Computed values

Calculations on Mo1 S1 Te1 in R3m ((0001)-plane biaxial strain: -1.6%) with GW (G₀W₀@PBE) yield a calculated E_gap of 0.89 eV.
Calculations on Ge1 O5 W1 in Pm (in the SnWO5 lattice) with PBEsol yield a calculated E_gap of 0.00 eV.
Calculations on C1 Nb1 Si1 Ta1 in R3m (P = 2.5 GPa) with PBEsol yield a calculated E_gap of 0.00 eV.
With PBE, we obtain for ordered Al0.5InGa0.5NAs in P2 a calculated E_gap of 0.00 eV.
With PBEsol, we obtain for NiAs-type VS a calculated E_gap of 0.00 eV.
With PBEsol, we obtain for MgZn3S4 in P3m1 (-2.4% uniaxial strain along [0001]) a calculated E_gap of 2.31 eV. As measured, Zn0.75Mg0.25S (alloy, P63mc) has a band gap of 3.95 eV (film, 300 K, optical transmission).
With GFN1-xTB (tight binding), we obtain for GeC in P3m1 (-3% biaxial strain in the (0001) plane) a calculated E_gap of 3.22 eV.
With PBEsol, we obtain for a sheet of GeS (-1.2% biaxial strain in its plane) a calculated E_gap of 1.07 eV.
With WC, we obtain for Fe1 Ir1 Pt2 in Fm-3m (in the FeIrNi2 lattice) a calculated E_gap of 0.00 eV.
Calculations on wurtzite AlN in P63mc (P = 2.5 GPa) with PBEsol yield a calculated E_gap of 4.18 eV. As measured, AlN (2H, P63mc) at ambient pressure has a band gap of 6.2 eV (direct).
Calculations on Cd1 S1 in P63mc (P = 1.5 GPa) with PBE yield a calculated E_gap of 1.11 eV. In experiments on Cd1 S1 (β) at ambient pressure, the band gap is 2.5 eV (single crystal).
Calculations on C2 Si1 Ta1 in P63mc ((0001)-plane biaxial strain: +1.2%) with PBEsol yield a calculated E_gap of 0.00 eV.
Calculations on C2 Pb1 Si1 in P3m1 (in the SnSiC2 lattice) with HSE06@PBE yield a calculated E_gap of 1.67 eV.
Calculations on Zn7S6Se in Imm2 with mBJ yield a calculated E_gap of 3.34 eV.
Calculations on Mn6AuAlC2 in P4/mmm (on the lattice of Mn6CuAlC2) with PBE yield a calculated E_gap of 0.00 eV.
With HSE06@PBE, we obtain for a sheet of Bi2S3 a calculated E_gap of 1.68 eV.